Calculated properties

| Compound | Space group | Theory | Volume [Å³/atom] | expt. |
|---|---|---|---|---|
| Li$_2$NbO$_6$Ta | R3, #146 | PET-OMat-S (machine-learned potential) | 11 | - |
| CsGa$_4$Rb$_3$S$_8$ | C2, #5 | DFT-PBE | 31 | - |
| AlGaN$_3$Sc | I4mm, #107 | PET-OMat-S (machine-learned potential) | 10 | - |
| Ag$_2$Cl$_3$Cs$_2$I$_3$ | Fmm2, #42 | MACE-MPA-0+D3(BJ) (machine-learned potential) | 35 | - |
| ordered TaAs$_{0.75}$P$_{0.25}$ | C2, #5 | DFT-PBE | 17 | - |
| CaISbSr | P4/mmm, #123 | r²SCAN+D3(BJ) | 35 | - |
| 3C-SiC | F-43m | DFT-PBEsol | 10 | volume = 10.35 Å³/atom (diffraction) |
| RbPb2AsBr2 | P-6m2 | r²SCAN+rVV10 | 33 | - |
| Ge$_2$N$_4$Sn | I-42d, #122 | DFT-PBEsol | 12 | - |
| O$_4$TiV | P-42$_1$m, #113 | SevenNet-0 (machine-learned potential) | 11 | - |
| C$_2$N$_2$Nb$_3$Ti | P-6m2, #187 | DFT-r2SCAN | 11 | - |
| ordered In$_{0.5}$Al$_{0.5}$N | Pmn2$_1$, #31 | DFT-PBEsol | 13 | - |